Computed values

## Ni2Sb3O7 (Cmc21)
PBE+U results
largest local spin magnetic moment μ$_{spin}$: 1.760 μB

## CsNaMnF6 (F-43m)
PBE+U results
largest local spin magnetic moment μ$_{spin}$: 2.930 μB

## Gd$_{3}$FeSi$_{3}$ (C2/m, No. 12)
PBE+U results
largest local spin magnetic moment μ$_{spin}$: 7.040 μB

## Mn5Pd10In4Sb (R-3m)
PBE results
largest local spin magnetic moment μ$_{spin}$: 3.950 μB

## EuAg$_{2}$Ga (Pnma, No. 62)
PBE+U results
largest local spin magnetic moment μ$_{spin}$: 6.750 μB

## Cu$_{2}$MgMn$_{3}$O$_{8}$ (R$\bar{3}$m, No. 166)
PBE results
largest local spin magnetic moment μ$_{spin}$: 2.539 μB

## NaCrO$_{2}$ (C2/m, No. 12)
r2SCAN results
largest local spin magnetic moment μ$_{spin}$: 2.828 μB

## Ba2YMn3O8 (P4/mmm)
r2SCAN results
largest local spin magnetic moment μ$_{spin}$: 3.960 μB

## rhombohedral NiF$_{3}$ (R$\bar{3}$c, No. 167)
PBE results
remark: doubtful
largest local spin magnetic moment μ$_{spin}$: 0.814 μB

## Mo3ReS4Se4 (P-6m2), +2% biaxial strain in the (0001) plane
PBEsol results
remark: doubtful
largest local spin magnetic moment μ$_{spin}$: 0.003 μB

## CrBr$_{2}$ (C2/m, No. 12), at a pressure of 6 GPa
rVV10 results
remark: not the ground state
largest local spin magnetic moment μ$_{spin}$: 3.450 μB

## Ca$_{3}$MnSi$_{2}$O$_{8}$ (C2/c, No. 15)
PBE+U results
largest local spin magnetic moment μ$_{spin}$: 4.630 μB

## Na$_{2}$Mn$_{5}$O$_{10}$ (P$\bar{1}$, No. 2)
r2SCAN results
largest local spin magnetic moment μ$_{spin}$: 3.750 μB

## CoTa2O6 (P42/mnm), spins ferromagnetic
LDA results
largest local spin magnetic moment μ$_{spin}$: 2.468 μB

## Li$_{2}$CdVF$_{7}$ (Imma, No. 74)
PBE+U results
largest local spin magnetic moment μ$_{spin}$: 1.890 μB

## AgCrTe2 (R3m), +3% biaxial strain in the (0001) plane
LDA (VWN) results
largest local spin magnetic moment μ$_{spin}$: 3.134 μB

## PtFeSn2O6 (Cmmm)
PBE+U results
largest local spin magnetic moment μ$_{spin}$: 3.770 μB

## Hf$_{2}$VN$_{3}$ (P2$_{1}$/m, No. 11), ferromagnetic
HSEsol results
largest local spin magnetic moment μ$_{spin}$: 2.138 μB

## FePt$_{3}$Pd$_{2}$ (Pmmm, No. 47), in the unit cell of FePt$_{3}$Ni$_{2}$
WC results
largest local spin magnetic moment μ$_{spin}$: 2.986 μB

## K$_{7}$VSb$_{4}$ (Pmn2$_{1}$, No. 31)
PBE results
largest local spin magnetic moment μ$_{spin}$: 0.000 μB

## Mn$_{2}$SiO$_{4}$ (I$\bar{4}$2m, No. 121)
PBE results
remark: not the ground state
largest local spin magnetic moment μ$_{spin}$: 4.818 μB
expt.: Mn2SiO4 (orthorhombic, Pnma): ordered moment = 5 μB (for Mn, 4.2 K)

## low-temperature 2H-BaMnO$_{3}$, under uniaxial strain of +0.5% in the [0001] direction
PBE results
largest local spin magnetic moment μ$_{spin}$: 2.665 μB
expt.: BaMnO3 (P63cm): ordered moment = 1.31 μB (for Mn, at 1.7 K, by neutron diffraction, on a powder)

## Eu$_{2}$CrC$_{2}$ (Pnma, No. 62)
PBE+U results
largest local spin magnetic moment μ$_{spin}$: 6.730 μB

## trigonal ReMo2S6 (P3m1), at 2 GPa
PBE+D3(BJ) results
remark: doubtful
largest local spin magnetic moment μ$_{spin}$: 0.184 μB

## alpha-Cr$_{2}$O$_{3}$, biaxially strained by +1% in the (10$\bar{1}$0) plane
PBEsol results
largest local spin magnetic moment μ$_{spin}$: 2.530 μB
strain energy per atom: 1.743 meV per atom
average in-plane stress (tensile positive): 3.260 GPa
expt.: unstrained Cr2O3 (corundum, R-3c): ordered moment = 2.76 μB (for Cr)

## YFeGe$_{3}$ (Cmmm, No. 65)
PBE results
largest local spin magnetic moment μ$_{spin}$: 0.000 μB

## CrFeBr$_{6}$, 2D form, biaxial in-plane strain ε = -0.8%
rSCAN results
remark: not the ground state
largest local spin magnetic moment μ$_{spin}$: 3.906 μB

## MgCr2O4 (Fd-3m)
BLYP results
remark: not the ground state
largest local spin magnetic moment μ$_{spin}$: 2.772 μB
expt.: ordered moment = 2.63 μB (for Cr, 4.2 K)

## La$_{3}$Re$_{2}$O$_{10}$ (C2/m, No. 12), biaxially strained by -2.25% in the (001) plane
LAK results
largest local spin magnetic moment μ$_{spin}$: 0.349 μB

## CsFeZrO$_{4}$ (Imm2, No. 44)
PBE+U results
largest local spin magnetic moment μ$_{spin}$: 4.190 μB

## KFeSe$_{2}$ (C2/c, No. 15), biaxially strained by +2% in the (001) plane
PBEsol+U results
largest local spin magnetic moment μ$_{spin}$: 3.618 μB
expt.: unstrained KFeSe2 (C2/c): ordered moment = 3 μB (for Fe, moment perpendicular to chain)

## ilmenite-type MnTiO$_{3}$, biaxially strained by -1.5% in the (0001) plane
AM05 results
largest local spin magnetic moment μ$_{spin}$: 4.204 μB
expt.: unstrained MnTiO3 (I, R-3): ordered moment = 4.55 μB (for Mn, neutron diffraction)